{"formula": "LaLuAl2O6", "sg": "I-42m", "case": "+2% biaxial strain in the (001) plane", "xc": "PBE+D4", "mean electron effective mass [electron masses]": 0.69}
{"formula": "Mg₁₀GeBi", "sg": "C2", "case": "under 3 GPa", "xc": "PBE+D3(BJ)", "density of states within about 0.4 eV of the Fermi level [states/eV per atom]": 0.430}
{"formula": "Cu", "xc": "GGA-PBE", "volume [Å³ per atom]": 11.8, "expt.": "volume 11.49 Å³/atom (180 K, diffraction)"}
{"formula": "CuO", "sg": "P4₂/mmc", "case": "-0.8% equibiaxial strain in (001)", "xc": "PBE+D3", "density of states within about 0.2 eV of the Fermi level [states/eV per atom]": 0.557, "mean Fermi velocity [10⁵ m/s]": 2.987}
{"formula": "zinc blende HfC", "case": "-1.5% uniaxial strain parallel to [001]", "xc": "GGA-PBEsol", "remark": "doubtful: the gap is so narrow that the bands may be inverted", "hole mass (harmonic mean over directions) [m_e]": 0.713}
{"formula": "BiVSe₄", "sg": "P-6m2", "xc": "PBE+D3(BJ)", "volume [Å³ per atom]": 23.0}
{"formula": "Pb₄Ti₂Sb₂O₁₃", "sg": "Imm2", "case": "-0.75% equibiaxial strain in (100)", "xc": "GGA-PBE", "energy relative to the unstrained cell [meV/atom]": 1.384, "mean in-plane stress, positive in tension [GPa]": -1.865}
{"formula": "RuWCN", "sg": "Pmm2", "xc": "GGA-PBE", "density [g/cm³]": 12.61, "mean distance to the nearest neighbour [Å]": 2.159, "lattice constant a [Å]": 2.836, "lattice constant b [Å]": 2.951, "lattice constant c [Å]": 4.894, "mean distance from the Ru site to its 6 nearest neighbours [Å]": 2.200}
{"formula": "Cu2O", "sg": "Pn-3m", "case": "+1.5% biaxial strain in the (001) plane", "xc": "rigid-ion Morse (force field)", "energy relative to the unstrained cell [meV/atom]": -0.479, "mean in-plane stress, positive in tension [GPa]": -0.406}
{"formula": "W2CoB2", "sg": "Immm", "case": "at 4 GPa", "xc": "PET-MAD-S 1.6 (machine-learned potential)", "volume [Å³ per atom]": 10.0, "expt.": "W2CoB2 (Immm) at ambient pressure: volume 10.26 Å³/atom (diffraction)"}
{"formula": "cubic BaTiO₃", "xc": "PBEsol+U", "volume [Å³ per atom]": 12.8, "expt.": "volume 12.87 Å³/atom (diffraction)"}
{"formula": "ordered W₀.₅Mo₀.₅S₂", "sg": "Cm", "case": "(100) in-plane biaxial strain of -3.6%, no out-of-plane cell relaxation", "xc": "GFN1-xTB (tight binding)", "remark": "doubtful", "mean electron effective mass [electron masses]": 0.74}
{"formula": "t-HfO₂", "case": "-2% uniaxial strain parallel to [001]", "xc": "GGA-PBEsol", "lowest optical phonon at the zone centre (negative if imaginary) [cm⁻¹]": 107.3}
{"formula": "Co₆HfZr₂Si₆", "sg": "C2/m", "case": "+1% equibiaxial strain in (100)", "xc": "SevenNet-l3i5 (machine-learned potential)", "energy relative to the unstrained cell [meV/atom]": 2.018, "mean in-plane stress, positive in tension [GPa]": 2.380}
{"formula": "ordered TiS₀.₅Se₁.₅", "sg": "P3m1", "xc": "LDA", "remark": "doubtful", "density of states within about 0.2 eV of the Fermi level [states/eV per atom]": 0.336}
{"formula": "AuSb2GaTe5", "sg": "P-3m1", "case": "+1.5% shear strain between [0001] and [1-100]", "xc": "rVV10", "mean distance to the nearest neighbour [Å]": 3.004, "shortest distance from Te to its first shell of neighbours [Å]": 2.916, "longest distance from Te to its first shell of neighbours [Å]": 3.238}